Computed values

DFT (r2SCAN) run on B2 RuAl (Pm-3m) finished: mean atomic volume = 13.3 Å^3/atom [expt.: volume = 13.39 Å³/atom (diffraction)]
EAM (force field) run on Co6 Ti1 W1 (P-6m2) finished: mean atomic volume = 12.4 Å^3/atom
PET-MAD-S 1.6 (machine-learned potential) run on cubic gallium(III) antimonide finished: mean atomic volume = 28.9 Å^3/atom
MS2 run on ordered Sn0.5Ge0.5O2 (Cmmm) finished: mean atomic volume = 10.8 Å^3/atom
PET-OMat-S (machine-learned potential) run on Al2 Cu1 Ni1 (P4/mmm) finished: mean atomic volume = 12.6 Å^3/atom
PW91 run on rock-salt hafnium mononitride finished: mean atomic volume = 11.8 Å^3/atom [expt.: volume = 11.53 Å³/atom (diffraction)]
PET-OMAD-S (machine-learned potential) run on Au2 Sn1 Y1 (Fm-3m) finished: mean atomic volume = 20.8 Å^3/atom
DFT (PBE) run on zirconium mononitride (P6_3/mmc) finished: mean atomic volume = 12.1 Å^3/atom [expt.: ZrN (Fm-3m): volume = 11.99 Å³/atom (diffraction)]
PBE+D3 run on Cd2 S3 Zn1 (P3m1) finished: mean atomic volume = 23.3 Å^3/atom
DFT (r2SCAN) run on cubic boron nitride, at 8 GPa finished: mean atomic volume = 5.8 Å^3/atom [expt.: BN (F-43m) at ambient pressure: volume = 5.91 Å³/atom (diffraction)]
AM05 run on CsCl-type caesium iodide (Pm-3m) finished: mean atomic volume = 48.2 Å^3/atom [expt.: volume = 47.62 Å³/atom (diffraction)]
PET-OMAD-S (machine-learned potential) run on chalcopyrite copper indium ditelluride finished: mean atomic volume = 29.7 Å^3/atom [expt.: volume = 29.33 Å³/atom (diffraction)]
PET-OMAD-S (machine-learned potential) run on rhombohedral elemental antimony (R-3m), +2% biaxial strain in the (0001) plane finished: mean atomic volume = 30.4 Å^3/atom [expt.: unstrained Sb (R-3m): volume = 30.20 Å³/atom (diffraction)]
DFT (PBEsol) run on rock-salt ZrC (Fm-3m), at 4 GPa finished: mean atomic volume = 12.5 Å^3/atom [expt.: ZrC (Fm-3m) at ambient pressure: volume = 12.98 Å³/atom (298 K, diffraction)]
DFT (PBEsol) run on Nowotny–Juza lithium zinc arsenide, at 16 GPa finished: mean atomic volume = 14.2 Å^3/atom
DFT (PBE) run on rock-salt titanium monocarbide (Fm-3m) finished: mean atomic volume = 10.2 Å^3/atom [expt.: volume = 10.13 Å³/atom (diffraction)]
PET-OMAD-S (machine-learned potential) run on Ba1 Mg2 Sb2 (P-3m1) finished: mean atomic volume = 31.6 Å^3/atom [expt.: volume = 31.92 Å³/atom (diffraction)]
PET-OMat-S (machine-learned potential) run on wurtzite CdSe (P63mc) finished: mean atomic volume = 29.9 Å^3/atom [expt.: volume = 28.05 Å³/atom (diffraction)]
PET-OMAD-S (machine-learned potential) run on Br1 F1 Na2 (P4/mmm) finished: mean atomic volume = 20.7 Å^3/atom
DFT (r2SCAN) run on beta-brass (CuZn) (Pm-3m), -1% biaxial strain in the (111) plane finished: mean atomic volume = 12.3 Å^3/atom [expt.: unstrained CuZn (Pm-3m): volume = 12.77 Å³/atom (diffraction)]
DFT (PBEsol) run on half-Heusler ScPdSb (F-43m) finished: mean atomic volume = 20.8 Å^3/atom
PET-OMAD-S (machine-learned potential) run on hcp Mg (P63/mmc) finished: mean atomic volume = 22.4 Å^3/atom [expt.: volume = 23.79 Å³/atom (diffraction)]
DFT (PBEsol) run on rock-salt calcium sulphide (Fm-3m) finished: mean atomic volume = 22.5 Å^3/atom [expt.: volume = 23.03 Å³/atom (diffraction)]
revPBE run on δ-titanium dihydride (Fm-3m) finished: mean atomic volume = 7.3 Å^3/atom [expt.: volume = 7.25 Å³/atom (diffraction)]
PET-OMat-S (machine-learned potential) run on GaAlN2 (Pmc21) finished: mean atomic volume = 11.2 Å^3/atom
DFT (r2SCAN) run on As1 B2 Bi1 (P-4m2) finished: mean atomic volume = 16.9 Å^3/atom
DFT (PBEsol) run on Mo1 P3 Ta1 V1 (P-6) finished: mean atomic volume = 14.2 Å^3/atom
r2SCAN+SOC run on Al1 Ru2 W1 (Fm-3m) finished: mean atomic volume = 14.1 Å^3/atom
PBE+rVV10L run on zinc-blende aluminium arsenide (F-43m), at 2 GPa finished: mean atomic volume = 22.7 Å^3/atom [expt.: AlAs (F-43m) at ambient pressure: volume = 22.67 Å³/atom (diffraction)]
DFT (PBE) run on ordered AlP0.5Sb0.5 (P3m1), at 2 GPa finished: mean atomic volume = 24.4 Å^3/atom
DFT (r2SCAN) run on rock-salt YSe (Fm-3m), +2% biaxial strain in the (001) plane finished: mean atomic volume = 24.7 Å^3/atom [expt.: unstrained YSe (Fm-3m): volume = 23.19 Å³/atom (diffraction)]
DFT (r2SCAN) run on Pt (Fm-3m), +3% biaxial strain in the (001) plane finished: mean atomic volume = 15.5 Å^3/atom [expt.: unstrained Pt (Fm-3m): volume = 15.08 Å³/atom (diffraction)]